Within DFT (PBEsol), the (100) surface of Pb4SSe2Te [C2/m] (14.2 Å film) is found to have a computed smallest direct gap of 1.018 eV.

Within DFT (r2SCAN), a (100)-oriented surface of PbFCl-type lanthanum oxychloride (6.2 Å thick layer) is found to have a surface energy γ of 0.8 J/m².

Within r2SCAN+rVV10, a (100)-oriented surface of Ni2CoSi6 [Immm] (7.6 Å thick layer) is found to have a surface energy γ of 1.8 J/m².

A (100)-oriented surface of ordered Sn0.5Si0.5O2 [P-421m] (4.5 Å thick layer) was studied in HSE06@PBE, where its computed energy band gap equals 4.3 eV.

Within rVV10, a 2D sheet of alpha-germanium monosulfide (2L) is found to have an electron affinity χ of 3.5 eV. In experiments on GeS (Pnma), the electron affinity is 4.11 eV (photoemission ionisation energy minus band gap).

A 2D sheet of Mo2WCrAs4I4 was studied in optB88-vdW, where its net spin moment equals 0.1 Bohr magnetons per atom.

Within DFT (PBE), a 2D sheet of Sb2SeS2 (remark: doubtful) is found to have an electron affinity χ of 4.2 eV.

Within SCAN, a 2D sheet of ordered Sb2Se1.5Te1.5 (remark: doubtful) is found to have an ionization energy of 5.1 eV.

Within DFT (PBEsol), Pb2SbAs3O12 [P312] is found to have a theoretical density of 6.636 g/cm³, a ⟨d_NN⟩ of 1.946 Å, an a-axis length of 5.029 Å, a unit-cell parameter c of 10.89 Å, a mean separation ⟨d⟩ between arsenic and its 6 closest neighbors of 1.870 Å and a mean separation ⟨d⟩ between antimony and its 6 closest neighbors of 1.978 Å.

Within DFT (PBEsol), a (100)-oriented surface of GaCa [Cmcm] (5.9 Å thick layer) is found to have a WF of 3.0 eV.

Within SevenNet-0 (machine-learned potential), KHF2 [I4/mcm] is found to have a volume per atom of 14 A^3/atom. As measured, it has a volume of 13.68 Å³/atom (diffraction).

A (110)-oriented surface of ordered Ti0.5Zr0.5C [P4/mmm] (6.8 Å thick layer) was studied in r2SCAN+D3(BJ)-ATM, where its surface energy γ equals 1.9 J/m².

Within DFT (PBEsol), a (11-20)-oriented surface of Al2CaSi2 [P-3m1] (4.1 Å thick layer) is found to have a surface energy γ of 1.0 J/m².

Within SevenNet-0 (machine-learned potential), a 2D sheet of GaAl2In3Se6 (remark: doubtful: the cell and its end members may not have kept one structure) is found to have a mixing energy relative to isostructural InGaSe2 and InAlSe2 sheets of -3.050 meV atom⁻¹.

Within DFT (r2SCAN), a (101)-oriented surface of CuAl2-type iron distannide (8.1 Å thick layer) (remark: not the ground state) is found to have a computed energy band gap of 0.0 eV.

Within DFT (PBEsol), the Bi(Ti) defect (site 1 of 3) in NbTi3CN3 [R3m] (on 1 of 12 sublattice sites) is found to have an a-axis length of 3.067 Å, a unit-cell parameter c of 30.02 Å, an average of the 6 shortest interatomic distances from the doping site of 2.297 Å and a relative change in mean atomic volume of 4.450 %.

Within DFT (PBE), a thin (001)-oriented layer of ordered Mg0.5Zn0.5O (t ≈ 11 Å, outermost Zn atoms replaced with Mn) is found to have a net spin moment of 0.5 Bohr magnetons per atom.

Nb2Pt2SSe7 [Pm] was studied in PBE+D3(BJ), where its volume per atom equals 20 A^3/atom.

Within DFT (PBE), AlGa2ScO6 [R3] is found to have a theoretical density of 5.023 g/cm³, a ⟨d_NN⟩ of 1.939 Å, an a-axis length of 5.069 Å, a unit-cell parameter c of 13.70 Å, a mean separation ⟨d⟩ between gallium and its 6 closest neighbors of 2.037 Å and a mean separation ⟨d⟩ between scandium and its 6 closest neighbors of 2.128 Å.

Within DFT (PBEsol), VMgAsO6 [Cm] is found to have an electron effective mass of 2.89 m0.

Within PBE+D3, a (100)-oriented surface of ordered MgSn0.5Si0.5N2 [I-4] (4.7 Å thick layer) (remark: doubtful: it includes the strain energy of another functional's geometry) is found to have a surface energy γ of 1.8 J/m².

The Si(As) defect in Sr2AsH [P4/mmm] (at a (001) biaxial strain of -1% (ordered structure's axes), site fraction 1/8) was studied in DFT (PBE), where its electronic DOS in a window of about ±0.4 eV centered on the Fermi energy equals 0.135 states/eV per atom.

A (101)-oriented surface of Fe2KAs2 [I4/mmm] (7.2 Å thick layer) was studied in CHGNet 0.3.0 (machine-learned potential), where its surface energy γ equals 0.6 J/m².

t-hafnium oxide was studied in DFT (PBE), where its volume per atom equals 11 A^3/atom. When HfO2 (P21/c) is measured, the volume is 11.53 Å³/atom (diffraction).

A sheet of ScSbSeTe2 was studied in DFT (PBE) (remark: doubtful), where its electron affinity χ equals 2.7 eV.

Within DFT (PBEsol), the Sb(Te) defect (site 2 of 2) in ordered Cd0.4Zn0.6S0.6Te0.4 [R3m] (on 1 of 8 sublattice sites) (remark: doubtful: the moment doesn't fit the electron count, so bands are partly filled on this k-mesh) is found to have a net spin magnetisation per cell of 0.556 μB and a highest spin magnetic moment among all atomic sites of 0.090 μB.

Within DFT (PBE), a (010)-oriented surface of MoTa [Cmmm] (9.3 Å thick layer) is found to have an electronic DOS in a window of about ±0.2 eV centered on the Fermi energy of 0.807 states/eV per atom.

ordered Mg0.375Hg0.125Zn0.5S [R3m] was studied in DFT (PBEsol), where its directional harmonic mean hole mass ⟨1/m_h*⟩⁻¹ equals 0.465 m0 and its energy of mixing ΔE_mix (reference states: HgZnS2 and MgZnS2, both in space group R3m) equals -1.161 meV atom⁻¹.

Within DFT (PBEsol), a (11-20)-oriented surface of AlInScN3 [P3m1] (4.7 Å thick layer) is found to have a WF of 4.4 eV.

A (111)-oriented surface of L12 Pt3Mn (4.5 Å thick layer) was studied in DFT (PBE), where its spin polarisation of the electronic states near the Fermi level equals -1.91 % and its highest spin magnetic moment among all atomic sites equals 4.036 μB.

Within BLYP, rocksalt titanium nitride [Fm-3m] (remark: doubtful: it includes the strain energy of another functional's geometry) is found to have a ΔH_f of -1.6 eV per atom. Experiment gives it a formation enthalpy of -334 kJ/mol.

LiNbO3-type lithium tantalate was studied in HSE06@PBE, where its computed smallest direct gap equals 5.596 eV. Experimentally, LiTaO3 (R3c) has a smallest direct gap of 4.9 eV (298 K).